DFT results

Task: estimate the DFT-LDA result for Sc4SiGeO10 (space group #119) (shear strain of +4.5% between the [110] and [001] directions).
Answer: calculated bandgap 2.54 eV

Task: estimate the HSE06 hybrid DFT result for Ti4ZrFe5 (space group #123) (pressurized to 6 GPa).
Answer: density of electronic states g(E) within roughly 0.2 eV on either side of the Fermi level 0.145 states/eV per atom

Q: What does HSE06 hybrid DFT give for SrH2F4 (space group #70)?
A: The calculated minimum vertical band gap is 9.662 eV, the Hill shear modulus is 16.05 GPa, the E_Hill is 43.27 GPa, the isotropic Poisson ratio (VRH) is 0.348, the longitudinal wave velocity of the polycrystalline aggregate is 4.698 km/s and the vt (polycrystal) is 2.269 km/s.

Task: estimate the SOGGA result for Ti3Co13 (space group #187) (remark: doubtful: it includes the strain energy of another functional's geometry).
Answer: ΔHf -0.18 eV/atom

Q: What does PET-OMat-S (machine-learned potential) give for Sr2ZrTaO6 (space group #225)?
A: The volume per atom is 14.0 A^3/atom.

Task: estimate the GGA-PBEsol result for Sr6ZnGa (space group #65).
Answer: density of electronic states g(E) within roughly 0.2 eV on either side of the Fermi level 0.797 states/eV per atom

Task: estimate the r2SCAN meta-GGA result for Co3Ni3Ru2 (space group #47).
Answer: calculated bandgap 0.00 eV

Task: estimate the GGA-PBEsol result for WMn2AlB4 (space group Pmmm).
Answer: a 2.976 Å, unit-cell parameter b 3.015 Å, lattice parameter c 8.073 Å, mass density 8.344 g/cm^3 and average distance from each atom to its closest neighbor 1.962 Å

Task: estimate the r2SCAN meta-GGA result for Sr2Zn2As3 (space group #12) ((001)-plane biaxial strain: -2.4%).
Answer: energy relative to the unstrained structure 10.83 meV atom⁻¹ and mean in-plane stress σ∥ (positive = tensile) -2.984 GPa

Task: estimate the PET-OMat-S (machine-learned potential) result for Ag2SnPbTe4 (space group #42).
Answer: lowest Γ-point phonon frequency excluding acoustic modes (imaginary reported as negative) 12.62 cm⁻¹

Task: estimate the GGA-PBEsol result for MnFe5CoGe (space group #8).
Answer: net magnetization 1.73 Bohr magnetons per atom

In the lab, TiCo2Al (Fm-3m) shows an ordered moment of 0.35 μB (for Co).
Q: What does HSE06 hybrid DFT give for Heusler TiCo2Al (remark: doubtful)?
A: The density of electronic states g(E) within roughly 0.2 eV on either side of the Fermi level is 0.198 states/eV per atom, the spin polarization near EF is 99.10 % and the largest local spin magnetic moment μ_spin is 1.084 Bohr magnetons.

As measured, C5H8N4O4 (Cc) at ambient pressure has a volume of 9.37 Å³/atom (100 K, diffraction).
Q: What does SevenNet-0+D3(BJ) (machine-learned potential) give for C5H8N4O4 (space group #9) (pressurized to 4 GPa) (remark: doubtful: it relaxed to a cell whose proportions differ from the given one's by over 8%)?
A: The volume per atom is 8.0 A^3/atom.

Q: What does LAK give for BaAl2ZrO6 (space group P4/mmm) (at 5 GPa)?
A: The calculated minimum vertical band gap is 2.600 eV.

When C (diamond, Fd-3m) is measured, the hole mass is 1.1 m_e (single crystal, 1e+16 carriers per cm³, 300 K, type IIb, p-type, optical). When unstrained C (diamond, Fd-3m) is measured, the smallest direct gap is 7.3 eV (Γ25'v to Γ15c).
Task: estimate the HSE06 hybrid DFT result for C (space group #12) (uniaxial [100] strain of +0.5%).
Answer: calculated minimum vertical band gap 6.011 eV and hole effective mass (harmonic mean over directions) 0.493 m_0

Task: estimate the LAK result for V3Nb3Ge2Si (space group #189) (FM) (remark: doubtful: it includes the strain energy of another functional's geometry).
Answer: ΔHf -0.57 eV/atom

Measurements on unstrained MnTe2 (Pa-3) find a density of 6.15 g/cm³ (from lattice constant).
Q: What does rev-vdW-DF2 give for MnTe2 (space group #64) ((001)-plane biaxial strain: +0.8%)?
A: The a is 3.812 Å, the unit-cell parameter b is 6.497 Å, the lattice parameter c is 12.50 Å, the mass density is 6.653 g/cm^3, the average distance from each atom to its closest neighbor is 2.660 Å and the shortest bond length from Mn to its first coordination sphere is 2.660 Å.

Q: What does HSE03 give for MgLaYAl (space group #216)?
A: The density of electronic states g(E) within roughly 0.4 eV on either side of the Fermi level is 0.580 states/eV per atom.

In experiments on LaAs2 (Cc), the volume is 24.90 Å³/atom (295 K, diffraction).
Task: estimate the SevenNet-l3i5 (machine-learned potential) result for LaAs2 (space group #65) (remark: doubtful: it relaxed to a cell whose proportions differ from the given one's by over 8%).
Answer: volume per atom 24.6 A^3/atom

Task: estimate the MACE-MPA-0 (machine-learned potential) result for Ba2RuPbS6 (space group #123).
Answer: ΔHf -0.71 eV/atom

In experiments on C2H3N (P21/c), the volume is 9.72 Å³/atom (293 K, diffraction).
Q: What does DFT-LDA give for C2H3N (space group #14)?
A: The volume per atom is 8.5 A^3/atom.

Task: estimate the r2SCAN meta-GGA result for ZrIrGa5 (space group #123) ((001)-plane biaxial strain: -1%).
Answer: volume per atom 16.8 A^3/atom

Experimentally, As2SSe2 (amorphous) at ambient pressure has an optical gap of 1.62 eV (298 K, photon energy where absorption coefficient is about 8 cm-1, optical transmission).
Q: What does r2SCAN+D3(BJ) give for As2SSe2 (space group #12) (pressurized to 2 GPa)?
A: The calculated bandgap is 0.79 eV.

Task: estimate the PET-MAD-S 1.6 (machine-learned potential) result for In5AlP6 (space group #6) (remark: without LO-TO splitting).
Answer: top zone-centre optical mode 409 cm⁻¹

Task: estimate the OFR2 result for CsMnC3N3 (space group Fm-3m) (-1.5% uniaxial strain along [111]).
Answer: density of electronic states g(E) within roughly 0.4 eV on either side of the Fermi level 0.225 states/eV per atom, spin polarization near EF -97.73 % and largest local spin magnetic moment μ_spin 1.470 Bohr magnetons

Q: What does GGA-PBEsol give for Ga2Al4P3As3 (space group #156)?
A: The c33 is 164.4 GPa, the c44 is 34.24 GPa, the isotropic Poisson ratio (VRH) is 0.269, the hardness (Vickers, empirical estimate) is 6.438 GPa, the longitudinal wave velocity of the polycrystalline aggregate is 6.096 km/s and the vt (polycrystal) is 3.429 km/s.

Q: What does HSE06 hybrid DFT give for Ba5Cd (space group #12)?
A: The lowest Γ-point phonon frequency excluding acoustic modes (imaginary reported as negative) is 32.92 cm⁻¹.

Task: estimate the MACE-MPA-0 (machine-learned potential) result for FePt2Co6 (space group #12).
Answer: volume per atom 12.3 A^3/atom

Task: estimate the HSEsol+SOC result for W2Ru5Co (space group Amm2).
Answer: density of electronic states g(E) within roughly 0.2 eV on either side of the Fermi level 0.545 states/eV per atom

Task: estimate the PET-OMat-S (machine-learned potential) result for Ru5CoNi2 (space group #139) (pressurized to 4 GPa).
Answer: volume per atom 12.6 A^3/atom

When unstrained Cu2ZnGeSe4 (I-42m) is measured, the volume is 21.73 Å³/atom (diffraction).
Task: estimate the GGA-PBEsol result for stannite Cu2ZnGeSe4 (space group I-42m) (+1% biaxial strain in the (100) plane).
Answer: volume per atom 21.6 A^3/atom

Q: What does HSE06 hybrid DFT give for InSbTe2 (space group #123)?
A: The calculated bandgap is 0.00 eV.